DFT results

| crystal | space group | theory | V/N [Å³/atom] | measured |
|---|---|---|---|---|
| MgHg2Te3 | No. 9 | r2SCANh | 34.6 | - |
| GeSiSe3 | No. 14 | r2SCAN+D4 | 26.1 | - |
| CuMnVO4 | No. 63 | hybrid DFT (HSE06) | 11.7 | volume = 11.67 Å³/atom (293 K, diffraction) |
| MnNi5 | No. 65 | DFT (r2SCAN) | 11.0 | - |
| Sc7Ni2Te2 | No. 44 | r2SCAN+rVV10 | 21.3 | - |
| YBiSe3 | No. 160 | DFT (r2SCAN) | 29.6 | - |
| Ni3RhGa4 | P4/mmm | DFT (PBEsol) | 12.3 | - |
| SrPbO2 | C2/c | r2SCAN0 | 17.6 | - |
| Y4BSe3 | No. 166 | r2SCAN+rVV10 | 22.8 | - |
| La3AgO6 | P2/m | r2SCANh | 15.4 | - |
| AuSeO3 | No. 2 | HSE06+D3 | 15.5 | - |
| Cu2SnSe2S | No. 36 | hybrid DFT (HSE06) | 22.5 | - |
| Ba7In3O2 | No. 65 | DFT (r2SCAN) | 33.5 | - |
| AlSiCN | P3m1 | r2SCAN+rVV10 | 10.3 | - |
| NaSn3Te4 | No. 65 | r2SCAN+rVV10 | 30.7 | - |
| ZnAlSbSe | No. 160 | HSE06+D3 | 25.3 | - |